| Crystal | Symmetry | Case | Theory | Result | observed |
|---|---|---|---|---|---|
| tetragonal Sc2Zr5Cd9 | P4/mmm, tetragonal | - | r2SCAN meta-GGA | Fermi velocity 2.62 10⁵ m/s | - |
| orthorhombic Na3AlP2 | Ibam, orthorhombic | - | r2SCAN, of the electrons alone, at long wavelengths | RI 2.385; linear birefringence 0.201 | - |
| monoclinic NbCl4 (niobium(IV) chloride) | C2/m, monoclinic | start: r²SCAN | G0W0 from r2SCAN | minimum over k of E_c(k) − E_v(k) in r2SCAN-based G0W0 2.64 eV; energy difference between the lowest direct and fundamental quasiparticle gaps (G₀W₀, r²SCAN starting point) 0.01 eV | - |
| trigonal Mg6RhGe2H6 | P-3m1, trigonal | - | r2SCAN meta-GGA | calculated bandgap energy 0.0 eV | - |
| orthorhombic Cs2AgGeCl5 | Ima2, orthorhombic | - | r2SCAN meta-GGA | V/N 34 Å^3/atom | - |
| tetragonal RaSr2Ca | P4/mmm, tetragonal | - | GGA-PBEsol | V/N 52 Å^3/atom | - |
| CaRuAsF | P4/nmm | - | r2SCAN meta-GGA | r2SCAN electron-phonon resistivity at room temperature in the lowest-resistivity direction 19.41 μΩ·cm | - |
| TlICl | C2/c | - | HSE06 hybrid DFT | calculated bandgap energy 1.9 eV | - |
| rutile-type silicon(IV) oxide | - | - | r2SCAN meta-GGA | mass density 4.27 g/cm^3; decomposition energy (negative if stable) 143 meV atom⁻¹; cohesive energy per atom 6.33 eV/atom | density 4.289 g/cm³ (stishovite), cohesive energy 1809.7 kJ/mol (stishovite, 298 K, enthalpy of atomisation from thermochemical data) |
| CsRbI3 | Cm | - | r2SCAN+rVV10, from the optical spectrum | conduction-electron plasma energy 2.98 eV | - |
| Zn2PtO4 | P4122 | - | HSE06 hybrid DFT | ΔH_f -1.1 eV/atom | - |
| monoclinic K5Bi4 | C2/m, monoclinic | - | r2SCAN+rVV10 | mass density 4.60 g/cm^3; decomposition energy (negative if stable) 1 meV atom⁻¹; cohesive energy per atom 2.13 eV/atom; density of states at the Fermi level 0.22 per eV per atom | - |
| orthorhombic TaMoBC | Cmcm, orthorhombic | - | r2SCAN meta-GGA | magnetization M 0.0 Bohr magnetons per atom | - |
| monoclinic InTe (indium(II) telluride) | C2/m, monoclinic | - | r2SCAN meta-GGA | V/N 39 Å^3/atom | InTe (Fm-3m): volume 29.22 Å³/atom (diffraction) |
| tetragonal Ba2BiTaO6 | I4/m, tetragonal | - | r2SCAN meta-GGA | mass density 8.01 g/cm^3; decomposition energy (negative if stable) 11 meV atom⁻¹; cohesive energy per atom 5.91 eV/atom | - |
| orthorhombic Cs2MgCl4 | Pnma, orthorhombic | - | HSE06 hybrid DFT | calculated bandgap energy 6.5 eV | - |
| hexagonal NaHgPb | P-6m2, hexagonal | - | r2SCAN meta-GGA | magnetization M 0.0 Bohr magnetons per atom | - |
| fcc ruthenium monohydride | - | - | r2SCAN meta-GGA | ΔH_f 0.1 eV/atom | - |
| monoclinic Na2Tl2SiSe4 | P21, monoclinic | - | r2SCAN+rVV10 | mass density 5.37 g/cm^3; decomposition energy (negative if stable) 16 meV atom⁻¹; cohesive energy per atom 3.33 eV/atom | - |
| LN-type zinc metatitanate | - | - | r2SCAN meta-GGA | highest zone-centre vibrational wavenumber excluding the longitudinal-optical (LO) shift 783 cm⁻¹; position of the strongest Raman peak between 120 and 400 cm⁻¹ 279 cm⁻¹; Raman scattering efficiency of the strongest peak in the 120–400 cm⁻¹ range 803.6 10⁻⁹ per cm and steradian; total Raman scattering efficiency in the 120–400 cm⁻¹ range (excluding LO modes) 2636.7 10⁻⁹ per cm and steradian; area of the most intense Raman band in the 120–400 cm⁻¹ range as a percentage of the full-spectrum area 18 % | - |
| triclinic CsGeTaS5 | P-1, triclinic | - | HSE06 hybrid DFT | calculated bandgap energy 1.7 eV | CsGeTaS5 (triclinic): band gap 1.99 eV |
| cubic Ti2MoTc | Fm-3m, cubic | - | GGA-PBEsol | mass density 8.11 g/cm^3; density of states at the Fermi level 1.34 per eV per atom | - |
| orthorhombic AlOCl (aluminum oxide chloride) | Pmmn, orthorhombic | - | r2SCAN+rVV10 | highest zone-centre vibrational wavenumber excluding the longitudinal-optical (LO) shift 819 cm⁻¹; position of the strongest Raman peak between 120 and 400 cm⁻¹ 250 cm⁻¹; Raman scattering efficiency of the strongest peak in the 120–400 cm⁻¹ range 109.4 10⁻⁹ per cm and steradian; total Raman scattering efficiency in the 120–400 cm⁻¹ range (excluding LO modes) 140.1 10⁻⁹ per cm and steradian; area of the most intense Raman band in the 120–400 cm⁻¹ range as a percentage of the full-spectrum area 72 % | - |
| rhombohedral CdSb2S4 | R-3m, rhombohedral | - | r2SCAN+rVV10 | calculated bandgap energy 0.8 eV | - |
| tetragonal Ir5Zn2GaB2 | P4/mbm, tetragonal | - | r2SCAN meta-GGA | ΔH_f -0.3 eV/atom | - |
| orthorhombic PbLuCuS3 | Cmcm, orthorhombic | - | r2SCAN meta-GGA | V/N 21 Å^3/atom | - |
| hexagonal YCl3 (yttrium trichloride) | P63/mcm, hexagonal | - | r2SCAN+rVV10 | V/N 30 Å^3/atom | YCl3 (C2/m): volume 31.05 Å³/atom (diffraction) |
| hexagonal Mg2PbP2 | P63/mmc, hexagonal | - | HSE06 hybrid DFT | calculated smallest direct gap 1.88 eV | - |
| GeSb2O5 | C2/c | - | GGA-PBEsol | high-frequency dielectric constant ε_∞ 3.97; min. optical phonon freq. (Γ point) 23 cm⁻¹; highest Γ-point phonon frequency including LO–TO splitting 836 cm⁻¹; average frequency of the IR-active modes 100 cm⁻¹ | - |
| orthorhombic KMgAlF6 | Imma, orthorhombic | - | r2SCAN meta-GGA | magnetization M 0.0 Bohr magnetons per atom | - |
| CsTaWN4 | P63 | - | r2SCAN meta-GGA | ΔH_f -0.9 eV/atom | - |
| tetragonal CaCdGe2N4 | I-4, tetragonal | - | r2SCAN meta-GGA | calculated bandgap energy 1.9 eV | - |